Computed values

PBEsol predicts that YGaS$_{3}$ (Pnma) has a heat of formation of -1.34 eV/atom. When Bi2GeTe4 (R-3m) is measured, the formation enthalpy is -149.8 kJ/mol (powder, 298 K, EMF of concentration cells). PBEsol predicts that Bi$_{2}$GeTe$_{4}$ (I-4m2) has a heat of formation of -0.05 eV/atom. PBEsol predicts that Ta6W5Mo (Immm) has a heat of formation of -0.12 eV/atom. r²SCAN predicts that Pd$_{3}$AuIn$_{5}$Sn$_{3}$ (Cm) has a heat of formation of -0.40 eV/atom.